DFT results

Q: What does PET-OMat-S (machine-learned potential) give for Ir3Si3VZr2 in Amm2 (remark: without LO-TO splitting)?
A: The highest zone-center phonon frequency is 409 cm-1.

Task: estimate the DFT (PBEsol) result for CInTi2 MAX phase (at 9 GPa) (remark: without LO-TO splitting).
Answer: highest zone-center phonon frequency 688 cm-1

Task: estimate the DFT (PBE) result for an atomically thin sheet of SnTe2Zn (-1.5% biaxial strain in its plane) (remark: without LO-TO splitting).
Answer: highest zone-center phonon frequency 207 cm-1

Q: What does DFT (PBEsol) give for an atomically thin sheet of InSScTe2 (-1% biaxial strain in its plane) (remark: without LO-TO splitting)?
A: The highest zone-center phonon frequency is 287 cm-1.

Task: estimate the DFT (r2SCAN) result for C15 ZrMo2 in Fd-3m (remark: without LO-TO splitting).
Answer: highest zone-center phonon frequency 323 cm-1

Task: estimate the DFT (r2SCAN) result for Hg5S3Te2 in R3m (remark: without LO-TO splitting).
Answer: highest zone-center phonon frequency 266 cm-1

Task: estimate the DFT (r2SCAN) result for L10 AuCu (-0.5% biaxial strain in the (001) plane) (remark: without LO-TO splitting).
Answer: highest zone-center phonon frequency 192 cm-1

Task: estimate the DFT (PBE) result for FeSTe in Pmn2_1 (+2.25% shear strain between [001] and [100]) (remark: without LO-TO splitting).
Answer: highest zone-center phonon frequency 337 cm-1

Task: estimate the DFT (PBEsol) result for Ta2W in Fmmm (remark: without LO-TO splitting).
Answer: highest zone-center phonon frequency 168 cm-1

Q: What does SevenNet-0 (machine-learned potential) give for ordered Ba0.5Sr0.5ZrO3 in Pmm2 (remark: without LO-TO splitting)?
A: The highest zone-center phonon frequency is 734 cm-1.

Q: What does SevenNet-0 (machine-learned potential) give for CuO2Rb3 in R-3c (remark: without LO-TO splitting)?
A: The highest zone-center phonon frequency is 643 cm-1.

Q: What does PET-OMAD-S+D3(BJ) (machine-learned potential) give for GaP2Sc in P3m1 (remark: without LO-TO splitting)?
A: The highest zone-center phonon frequency is 398 cm-1.

Q: What does MACE-MPA-0 (machine-learned potential) give for SrPbO3 (strontium plumbate) in I4/mcm (remark: without LO-TO splitting)?
A: The highest zone-center phonon frequency is 640 cm-1.

Task: estimate the DFT (r2SCAN) result for ordered Sr0.5Ca0.5SnO3 in P4/mmm (remark: without LO-TO splitting).
Answer: highest zone-center phonon frequency 809 cm-1

Q: What does DFT (LDA) give for PbSnO3 in P4mm (remark: doubtful; without LO-TO splitting)?
A: The highest zone-center phonon frequency is 673 cm-1.

Q: What does DFT (r2SCAN) give for BaCd2Sb2 in P-3m1 (remark: without LO-TO splitting)?
A: The highest zone-center phonon frequency is 134 cm-1.

Q: What does PET-OMat-S (machine-learned potential) give for ordered Na0.5Li0.5Pd3 in C2/m (remark: without LO-TO splitting)?
A: The highest zone-center phonon frequency is 342 cm-1.

Task: estimate the MACE-MPA-0 (machine-learned potential) result for ordered CdS0.75Te0.25 in P3m1 (remark: without LO-TO splitting).
Answer: highest zone-center phonon frequency 267 cm-1

Task: estimate the MACE-MPA-0 (machine-learned potential) result for MoRuSi4 in Cmme (remark: without LO-TO splitting).
Answer: highest zone-center phonon frequency 353 cm-1

Task: estimate the GFN1-xTB (tight binding) result for ordered Sn0.5Ge0.5 in P6_3mc (remark: without LO-TO splitting).
Answer: highest zone-center phonon frequency 235 cm-1

Q: What does PBE+D3(BJ) give for ordered InOCl0.5Br0.5 in Pmm2 (+0.75% shear strain between [100] and [001]) (remark: without LO-TO splitting)?
A: The highest zone-center phonon frequency is 604 cm-1.

Task: estimate the MACE-MPA-0 (machine-learned potential) result for Cu2H2OS in Pm (remark: without LO-TO splitting).
Answer: highest zone-center phonon frequency 3471 cm-1

Q: What does PET-OMat-S (machine-learned potential) give for IrMoNi2Si4 in Pm (remark: without LO-TO splitting)?
A: The highest zone-center phonon frequency is 424 cm-1.

Task: estimate the DFT (PBEsol) result for FeB2 (iron diboride) in Pnma (+2% biaxial strain in the (010) plane, other dimensions held) (remark: without LO-TO splitting).
Answer: highest zone-center phonon frequency 923 cm-1

Q: What does DFT (PBEsol) give for Mg4S3Te in P3m1 (remark: without LO-TO splitting)?
A: The highest zone-center phonon frequency is 381 cm-1.

Q: What does CHGNet 0.3.0 (machine-learned potential) give for InCu3O2 in R-3m (+2.4% biaxial strain in the (0001) plane) (remark: without LO-TO splitting)?
A: The highest zone-center phonon frequency is 525 cm-1.

Task: estimate the PET-OMat-S (machine-learned potential) result for Ti2NBr in P-6m2 (-1% biaxial strain in the (0001) plane) (remark: without LO-TO splitting).
Answer: highest zone-center phonon frequency 447 cm-1

Q: What does MACE-MPA-0 (machine-learned potential) give for gamma-titanium aluminide in P4/mmm (+2% uniaxial strain along [100]) (remark: without LO-TO splitting)?
A: The highest zone-center phonon frequency is 278 cm-1.

Q: What does DFT (LDA) give for CuAu-I ordered Ga0.5In0.5As in P-4m2 (+1% biaxial strain in the (001) plane) (remark: without LO-TO splitting)?
A: The highest zone-center phonon frequency is 239 cm-1.

Q: What does PET-OMat-S (machine-learned potential) give for Fe3Hf in R-3m (remark: without LO-TO splitting)?
A: The highest zone-center phonon frequency is 247 cm-1.

Task: estimate the MACE-MPA-0 (machine-learned potential) result for Si2N2O in Cmc21 (+2% biaxial strain in the (001) plane) (remark: without LO-TO splitting).
Answer: highest zone-center phonon frequency 989 cm-1

Q: What does rigid-ion Morse (force field) give for tetragonal strontium titanate (remark: doubtful: this method may have relaxed the cell to another structure than the given one; without LO-TO splitting)?
A: The highest zone-center phonon frequency is 689 cm-1.
Experimentally, SrTiO3 (cubic perovskite, Pm-3m) has a highest zone-centre phonon of 544 cm⁻¹ (single crystal, 300 K, infrared ellipsometry).